Calculated properties

## UCd2F7 in I4/mmm
DFT (r2SCAN) results
maximum magnetic moment on an individual atom: 2.56 μB
net magnetization: 0.00 T
absolute value of the spin polarization at E$_F$: 0.0 %
ferromagnetic stabilization energy relative to the lowest competing magnetic order: -7 meV per magnetic atom

## Ti$_6$PbBi$_3$ in R3m
DFT (r2SCAN) results
crystal density: 8.74 g cm⁻³
cohesion energy: 3.96 eV/atom
electronic density of states at the Fermi level N(E$_F$): 0.68 per eV per atom

## Hf$_2$TaO$_6$Br in Cmcm
r²SCAN+rVV10 results
crystal density: 7.64 g cm⁻³
cohesion energy: 7.16 eV/atom

## Cs$_2$ZrMo(CN)$_6$ in Fm-3m
DFT (r2SCAN) results
mean atomic volume: 20.0 Å3/atom

## Li2GaCrO4 in P2/c
r²SCAN+U results
maximum magnetic moment on an individual atom: 2.43 μB
net magnetization: 0.00 T
ferromagnetic stabilization energy relative to the lowest competing magnetic order: -22 meV per magnetic atom

## Ra$_2$LaTaO$_6$ in C2/m
r²SCANh results
net spin moment: 0.00 Bohr magnetons per atom

## LiNO3 in No. 167
PBEsol, quasi-harmonic to first order results
α$_L$ (directional mean, 300 K, PBEsol): 47.1 ppm/K
mode-averaged Grüneisen parameter at 300 K calculated with the PBEsol functional: 1.87
isochoric thermal pressure coefficient at 300 K calculated with the PBEsol functional: 5.13 MPa/K
a-axis thermal expansion coefficient at 300 K (PBEsol): 32.3 ppm/K
α$_b$ (300 K, PBEsol): 32.3 ppm/K
PBEsol linear thermal expansion coefficient along the c axis at 300 K: 76.6 ppm/K

## CuCrVO7 in Cc
DFT (PBE) results
crystal density: 2.88 g cm⁻³
energy above the lowest-energy combination of other phases: 55 meV/atom
cohesion energy: 5.05 eV/atom

## AlBO3 in Cc
DFT (r2SCAN) results
heat of formation: -2.85 eV/atom

## BaFe2AsP in I4mm
DFT (r2SCAN) results
mean atomic volume: 20.4 Å3/atom

## LaPdSi in P6$_3$/mmc
DFT (r2SCAN) results
crystal density: 6.71 g cm⁻³
energy above the lowest-energy combination of other phases: 23 meV/atom
cohesion energy: 5.20 eV/atom
electronic density of states at the Fermi level N(E$_F$): 0.76 per eV per atom

## Cu9O10 in P2/m
DFT (r2SCAN) results
remark: the magnetic order is undecided
net spin moment: 0.16 Bohr magnetons per atom

## Cs$_3$NaSn$_4$ in Cmcm
DFT (PBE) results
calculated band gap E$_g$: 0.81 eV

## Rb$_2$Pb$_2$S$_3$ in C2/c
r²SCAN+rVV10 results
compression modulus: 13 GPa

## VTcBr$_2$Cl$_4$ in C2
r²SCAN+U+rVV10 results
net spin moment: 0.00 Bohr magnetons per atom

## FeCrO3 in R-3
DFT (PBE) results
calculated smallest direct band-gap energy E$_g$,dir: 0.19 eV
experiment: FeCrO3 (alloy, R-3c): band gap = 1.67 eV (diffuse reflectance at room temperature)

## KLi$_6$IrO$_6$ in R-3m
DFT (r2SCAN) results
heat of formation: -1.76 eV/atom

## NbMnSi in P-62m
DFT (r2SCAN) results
heat of formation: -0.60 eV/atom

## Na$_2$MgGeS$_4$ in Pc
hybrid DFT (HSE06) results
calculated band gap E$_g$: 3.97 eV

## KU$_2$O$_6$ in I4/mmm
r²SCAN+U results
remark: the magnetic order is undecided
net spin moment: 0.11 Bohr magnetons per atom

## V$_4$Al in Immm
DFT (r2SCAN) results
maximum magnetic moment on an individual atom: 1.78 μB
net magnetization: 0.00 T
absolute value of the spin polarization at E$_F$: 0.0 %
ferromagnetic stabilization energy relative to the lowest competing magnetic order: -155 meV per magnetic atom

## SiO$_2$ in I-4m2
DFT (r2SCAN) results
net spin moment: 0.00 Bohr magnetons per atom

## RbLaEuF$_6$ in P-6
DFT (r2SCAN) results
mean atomic volume: 15.9 Å3/atom

## Mn$_2$OBr$_2$ in I4/mmm
r²SCAN+U results
heat of formation: -1.45 eV/atom